DFT results

Q: What does r²SCAN give for BaAg₂Zn₃ (C2/m, No. 12)?
A: The volume is 22.2 Å³ per atom.

Task: estimate the r²SCAN+rVV10 result for KLiRuBr₆ (P312, No. 149).
Answer: volume 30.3 Å³ per atom

Q: What does r²SCAN+rVV10 give for LaBiS (I4/mmm, No. 139)?
A: The volume is 27.8 Å³ per atom.

Task: estimate the r²SCAN+rVV10 result for La₆PtP₂Se₃ (C2/m, No. 12).
Answer: volume 28.0 Å³ per atom

Q: What does r²SCAN give for NbIr3 (P63/mmc)?
A: The volume is 14.8 Å³ per atom.
As measured, NbIr3 (Pm-3m) has a volume of 14.72 Å³/atom (diffraction).

Task: estimate the r²SCAN result for Au4GaSb (P-1).
Answer: volume 19.8 Å³ per atom

Q: What does r²SCAN give for Ti₂OsPtSb₂ (I4̄2d, No. 122)?
A: The volume is 19.6 Å³ per atom.

Q: What does r²SCAN+rVV10 give for K₂Ac₂PaTe₆ (C2/m, No. 12)?
A: The volume is 42.3 Å³ per atom.

Task: estimate the r²SCAN result for LuPtAl (Pnma, No. 62).
Answer: volume 18.7 Å³ per atom

Task: estimate the r²SCAN+U+rVV10 result for TlCuMn2Cl8 (P-3).
Answer: volume 23.9 Å³ per atom

Q: What does r²SCAN give for Sc₆GaBi₂ (P6̄2m, No. 189)?
A: The volume is 23.8 Å³ per atom.

Task: estimate the r²SCAN+rVV10 result for Sn₃Bi₃Sb (P1̄, No. 2).
Answer: volume 30.6 Å³ per atom

Task: estimate the r²SCAN+rVV10 result for Rb₂Y₂PaSe₆ (C2/m, No. 12).
Answer: volume 33.0 Å³ per atom

Q: What does r²SCAN+rVV10 give for TeSe (P2₁2₁2₁, No. 19)?
A: The volume is 34.9 Å³ per atom.

Task: estimate the r²SCAN result for In3Ga (Cmcm).
Answer: volume 24.3 Å³ per atom

Q: What does r²SCAN+U+rVV10 give for TlRhVCl6 (P312)?
A: The volume is 26.4 Å³ per atom.